First-principles data

PET-OMat-S (machine-learned potential) predicts that SnSiS4 (I-4) has a bulk modulus B of 16 GPa.
PET-OMAD-S+D3(BJ) (machine-learned potential) predicts that SnSSe (P3m1) (at the lattice parameters of ZrSSe) has a bulk modulus B of 52 GPa.
r2SCAN meta-GGA predicts that AlIn3P2Sb2 (Amm2) has a bulk modulus B of 58 GPa.
PET-OMat-S (machine-learned potential) predicts that VHf2C3 (I4/mmm) has a bulk modulus B of 241 GPa.
MACE-MPA-0 (machine-learned potential) gives NbAlSr2O6 (P4/mmm) a bulk modulus B of 158 GPa.
r2SCAN meta-GGA predicts that Be2Ti (Fd-3m) (at 9 GPa) has a bulk modulus B of 158 GPa.
PET-MAD-S 1.6 (machine-learned potential) gives NbTaTi2Si4 (Pmm2) a bulk modulus B of 146 GPa.
PW91 predicts that Ga2La (P6/mmm) (at the lattice parameters of YGa2) has a bulk modulus B of 111 GPa.
DFT (PBEsol) predicts that Co3Nb (Pm-3m) (at the lattice parameters of NbIr3) has a bulk modulus B of 70 GPa.
DFT (PBE) predicts that ordered Sn0.2Ge0.4Si0.4 (R3m) has a bulk modulus B of 61 GPa.
BLYP+D3(BJ) predicts that α-Mg3Sb2 has a bulk modulus B of 49 GPa. In experiments on it, the bulk modulus is 38 GPa (trigonal CaAl2Si2-type, 300 K, equation of state fit to powder XRD).
PET-OMAD-S (machine-learned potential) gives Zn4BeS5 (I-4m2) a bulk modulus B of 79 GPa.
rigid-ion Morse (force field) predicts that Sn2GeSiO8 (C2/m) has a bulk modulus B of 237 GPa.
DFT (PBEsol) predicts that ZnCdMgO3 (P3m1) has a bulk modulus B of 161 GPa.
DFT (PBE) gives HfSiO4 (Cmmm) a bulk modulus B of 242 GPa.
MACE-MPA-0 (machine-learned potential) gives Ag4CaSb2 (R-3m) a bulk modulus B of 49 GPa.
Tersoff (force field) gives ST12 C a bulk modulus B of 265 GPa. Experiment gives C (diamond, Fd-3m) a bulk modulus of 443 GPa.
DFT (PBEsol) gives wurtzite Si0.5Ge0.5 (P63mc) a bulk modulus B of 81 GPa.
EAM (force field) predicts that CuCo (C2/m) has a bulk modulus B of 133 GPa.
DFT (PBE) predicts that Mg3Sc (Pm-3m) has a bulk modulus B of 43 GPa.
DFT-LDA predicts that Sn3Ge5Se7Te (Pm) has a bulk modulus B of 37 GPa.
DFT (PBE) gives Pt (Fm-3m) a bulk modulus B of 253 GPa. Measurements on it find a bulk modulus of 277 GPa (isothermal).
PET-OMat-S (machine-learned potential) gives ordered Ta0.2Nb0.8P (C2/m) a bulk modulus B of 161 GPa.
DFT (PBE) predicts that Al3GaIn2N6 (P3m1) has a bulk modulus B of 159 GPa.